Simulation summary

[DFT (r2SCAN)] C1b NiMnSb: near-Fermi-level density of states (DOS, window half-width ≈ 0.2 eV) = 0.285 states/eV per atom, average electron speed at the Fermi level = 7.776 10⁵ m/s, spin polarisation near the Fermi level = 56.14 %, maximum atom-resolved spin moment = 3.948 Bohr magnetons [expt.: ordered moment = 3.85 μB (half-Heusler, for Mn, spin moment only, XMCD sum rules)]
[DFT (PBEsol)] RbPbI2Br (space group #47), initial space group P21/m: computed band-gap energy = 2.03 eV
[Stillinger-Weber (force field)] ordered Hg0.5Zn0.5S (space group #160), (11-20)-plane biaxial strain: -1.6%: mean atomic volume = 22.0 Å³/atom
[DFT (LDA)] zinc-blende GaAs (space group F-43m): mean atomic volume = 22.2 Å³/atom [expt.: volume = 22.59 Å³/atom (diffraction)]
[vdW-DF2] TiSn2Se6 (space group #148), (0001)-plane biaxial strain: -0.5%: near-Fermi-level density of states (DOS, window half-width ≈ 0.2 eV) = 0.642 states/eV per atom, energy difference ΔE with respect to the unstrained lattice = 0.232 meV per atom, average in-plane normal stress (+ tensile, − compressive) = -0.350 GPa
[DFT (PBEsol)] TaAs (space group #109): mean atomic volume = 17.1 Å³/atom
[MACE-MPA-0 (machine-learned potential)] CdSn2CuO4 (space group #44) (remark: doubtful: it relaxed to a cell whose proportions differ from the given one's by over 8%): E_form = -1.07 eV atom⁻¹
[MACE-MPA-0 (machine-learned potential)] TaW2MoN4 (space group #164), (0001)-plane biaxial strain: -0.8%: energy difference ΔE with respect to the unstrained lattice = 3.544 meV per atom, average in-plane normal stress (+ tensile, − compressive) = -7.115 GPa
[DFT (PBEsol)] NaYZr2O6 (space group #25): E_form = -3.20 eV atom⁻¹
[WC] ordered W0.5Mo0.5N (space group #164), (10-10)-plane biaxial strain: +0.8%: near-Fermi-level density of states (DOS, window half-width ≈ 0.2 eV) = 0.450 states/eV per atom, average electron speed at the Fermi level = 7.290 10⁵ m/s, energy difference ΔE with respect to the unstrained lattice = 3.275 meV per atom, average in-plane normal stress (+ tensile, − compressive) = 6.430 GPa
[DFT (PBEsol)] Zn4SSe2Te (space group P3m1): mean atomic volume = 22.9 Å³/atom
[DFT (PBE)] ordered Sn0.75Ge0.25O (space group #8), under uniaxial strain of -1% in the [001] direction: computed direct gap Eg,dir = 1.558 eV
[DFT (LDA)] RuCo3Si4 (space group #146): near-Fermi-level density of states (DOS, window half-width ≈ 0.2 eV) = 0.733 states/eV per atom, spin polarisation near the Fermi level = -8.24 %, maximum atom-resolved spin moment = 0.091 Bohr magnetons
[DFT (r2SCAN)] HfWO5 (space group Pm), +2.4% uniaxial strain along [001]: longest Hf bond length in the first coordination shell = 2.155 Å, average transverse strain = -0.441 %
[HSE06@PBE] 2H-MoTe2, (0001)-plane biaxial strain: -1.5%: computed band-gap energy = 1.13 eV [expt.: unstrained MoTe2 (P63/mmc): band gap = 0.94 eV (room-temperature photoluminescence)]
[DFT (PBE)] ordered Ta0.5Nb0.5C (space group #166): near-Fermi-level density of states (DOS, window half-width ≈ 0.2 eV) = 0.342 states/eV per atom, average electron speed at the Fermi level = 7.385 10⁵ m/s